PBEsol+D3(BJ) gives B1 MgO ((001) plane strained biaxially by +2.4%) an atomic volume of 9.4 Å^3/atom. When unstrained MgO (Fm-3m) is measured, the volume is 9.35 Å³/atom (300 K, diffraction). PBE gives fluorite-type SrCl2 (space group Fm-3m) ((001) plane strained biaxially by +1%) a mh* (harmonic average over directions) of 1.105 m0, an E(ε) − E(0) of 1.338 meV per atom and a half-trace of the in-plane stress tensor (compression negative) of 0.727 GPa. r2SCAN+rVV10 gives PtSr2O2S2 (space group Imm2) (external pressure of 9 GPa) (remark: doubtful) a density of electronic states g(E) within roughly 0.2 eV on either side of the Fermi level of 0.055 states/eV per atom. LDA gives PtCo3Si8 (space group C2/m) (with the lattice vectors of Co3NiSi8) a density of electronic states g(E) within roughly 0.4 eV on either side of the Fermi level of 0.254 states/eV per atom.